Simulation summary

Crystal, Space group, System, Theory, Remark, Result, measured
strontium nickel germanide SrNiGe, #129, -, WC, -, calculated bandgap 0.0 eV, -
cadmium manganese iodide Cd2MnI6, #162, -, HISS, -, largest local magnetic moment (spin contribution) 4.742 Bohr magnetons, -
KGeP, R3m, -, PET-OMAD-S (machine-learned potential), -, average volume per atom 25 Å³/atom, -
intermetallic HgPd2Cu3, #164, -, PET-OMat-S (machine-learned potential), doubtful: the cell and its end members may not have kept one structure, mixing energy relative to PdCu and HgCu in the Pm-3m structure -33.15 meV per atom, -
intermetallic ZrIn3, #139, +2.4% biaxial strain in the (001) plane, DFT (LDA), without LO-TO splitting, highest optical phonon frequency at Γ 169 cm⁻¹, -
GaIn4As3Bi2, #160, on the lattice of GaIn4As3Sb2, DFT-HSE06, -, calculated bandgap 0.0 eV, -
intermetallic TiTaPtAl5, #25, -, r2SCAN+rVV10, -, heat of formation -0.5 eV per atom, -
intermetallic Mo2RuNi, #65, -, DFT-r2SCAN, -, average volume per atom 14 Å³/atom, -
CuMgAs, P63mc, -, DFT (LDA), -, electronic density of states near the Fermi level (within about 0.2 eV) 0.092 states/eV per atom, -
BaPd2Ga, R-3m, -, SevenNet-l3i5 (machine-learned potential), -, average volume per atom 25 Å³/atom, -
CdGeSeTe, #156, -, mTASK, -, calculated bandgap 0.0 eV, -
intermetallic Hf2VRu, #123, -, DFT-r2SCAN, not the ground state, average volume per atom 18 Å³/atom, -
PbB2SiO6, R-3, -, MACE-MPA-0 (machine-learned potential), -, single-crystal elastic constant C44 43.89 GPa; Poisson's ratio (Voigt–Reuss–Hill average) 0.301; polycrystalline longitudinal sound velocity 6.462 km s⁻¹; polycrystalline shear wave velocity 3.450 km s⁻¹; Debye characteristic temperature from elastic data 522.1 K, -
HfTi2Au2NiAl3, #38, -, DFT-PBEsol, -, bulk elastic modulus 149 GPa, -
Ta3N5, Cmcm, +2.25% biaxial strain in the (010) plane, mTASK, -, calculated smallest direct gap 2.138 eV, -
ordered GaP0.2As0.2Sb0.6, #160, -1.6% biaxial strain in the (10-10) plane, DFT-PBEsol, -, frequency of the lowest Γ-point optical mode (negative values denote imaginary frequencies) 33.43 cm⁻¹, -
ordered HgS0.75Se0.25, #160, -, DFT-PBEsol, -, heat of formation -0.2 eV per atom, -
intermetallic TaRh, #129, -, DFT (LDA), -, average volume per atom 15 Å³/atom, -
strontium lead selenide SrPb5Se6, #12, at 1.5 GPa, M08-SO, -, calculated smallest direct gap 3.119 eV, -
Cs3SeO4H, #215, -, PBEsol+D3, -, electron band mass 1.18 m_0, -
CsRbCdZrO4, #82, -, DFT (LDA), -, average volume per atom 20 Å³/atom, -
ordered TaPTe0.75Se0.25, #5, -, DFT-r2SCAN, -, heat of formation -0.5 eV per atom, -
cesium gallium telluride CsGaTe2, #15, on the lattice of CsGaSe2, DFT-r2SCAN, -, mean NN distance 2.884 Å; average of the 2 shortest interatomic distances from the Te site 2.605 Å, -
K, Im-3m, -, optPBE-vdW, -, average volume per atom 71 Å³/atom, "volume = 71.77 Å³/atom (66 K, diffraction)"
Rb2ZrCl4Br2, I4/m, -, DFT-r2SCAN, without LO-TO splitting, highest optical phonon frequency at Γ 306 cm⁻¹, -
intermetallic BaYAu2, #123, -, PET-OMat-S (machine-learned potential), -, bulk elastic modulus 49 GPa, -
nickel indium phosphide Ni5InP, #123, -, DFT-PBEsol, -, electrical resistivity at 300 K 11 micro-ohm cm, -
potassium lanthanum yttrium telluride K2LaYTe4, #10, -, DFT (LDA), -, average volume per atom 34 Å³/atom, -
In6P3AsSb2, #156, "-1.5% uniaxial strain along [1-100], other dimensions held", DFT-r2SCAN, -, calculated bandgap 0.0 eV, -
Sr2Cu, Fm-3m, -, DFT-PBEsol, "doubtful: the average over energy may be far from the value at the Fermi level itself, and can even change the other way", electronic density of states near the Fermi level (within about 0.2 eV) 1.063 states/eV per atom, -
BaCaLa2Cu, P4/mmm, -, DFT-r2SCAN, -, ρ_calc 4.342 g/cm^3; mean NN distance 3.153 Å; length of lattice vector a 5.814 Å; c-axis length 5.870 Å; average of the 6 shortest interatomic distances from the Cu site 2.916 Å, -
Sn2Cd3Se2Te3, #160, -, DFT-PBEsol, -, electronic density of states near the Fermi level (within about 0.2 eV) 0.184 states/eV per atom, -